Computed values

Formula & Symmetry & Case & Method & Remark & Result & measured \\
\hline
MnO & No. 166 & - & DFT-PBEsol & - & electron effective mass m* 0.32 m_e & - \\
SnGeSe2 & Pmc21 & -4.5% uniaxial strain along [100] & HSE06@PBE & - & theoretical E_gap 0.92 eV & - \\
hexagonal CdSe & - & - & DFT-HSE06 & - & theoretical min. direct gap 1.169 eV & band gap 1.74 eV (hexagonal) \\
GdRu3Si2 & P6/mmm & - & DFT-PBEsol & - & E_f -0.67 eV per atom & - \\
TiTaNb₅Ru₇ & No. 38 & ε_[100] = +2%, uniaxial & DFT-PBE & - & unit-cell parameter a 3.141 Å; length of lattice vector b 4.427 Å; c 32.11 Å; density 10.42 g/cm^3; avg. NN distance r_NN 2.668 Å; shortest Ru–X distance (X in the first shell) 2.576 Å & - \\
MgFeO2 & P4/mmm & - & DFT-PBEsol & - & mean atomic volume 9.8 Å³ per atom & - \\
InAlNSb & No. 160 & -1% (0001) biaxial strain & DFT (LDA) & - & electronic density of states near the Fermi level (within about 0.2 eV) 0.281 states/eV per atom; mean in-plane normal stress in the tension-positive convention -1.189 GPa & - \\
VTa₂NbS₈ & No. 47 & -3% (001) biaxial strain & DFT-PBEsol & - & magnetic moment per atom 0.01 μB per atom & - \\
Na₃As & No. 225 & ε_[110] = -0.5%, uniaxial & DFT-PBEsol & - & density 2.706 g/cm^3; avg. NN distance r_NN 3.058 Å; shortest As–X distance (X in the first shell) 3.057 Å; longest As bond length in the first coordination shell 3.065 Å; mean strain normal to the load axis 0.161 % & unstrained Na3As (P63/mmc): density 2.37 g/cm³ (X-ray density) \\
ordered Hf₀.₇₅Zr₀.₂₅O₂ & No. 121 & +3% biaxial (100) strain at constant perpendicular cell length & DFT-PBE & doubtful & E_strain 19.82 meV per atom & - \\
tetragonal PbTiO₃ & - & - & r²SCAN+rVV10 & doubtful: it relaxed to a cell whose proportions differ from the given one's by over 8% & mean atomic volume 12.7 Å³ per atom & volume 12.66 Å³/atom (90 K, diffraction) \\
Mg₅HgSe₅Te & No. 156 & - & PET-OMat-S (machine-learned potential) & - & C44 12.41 GPa & - \\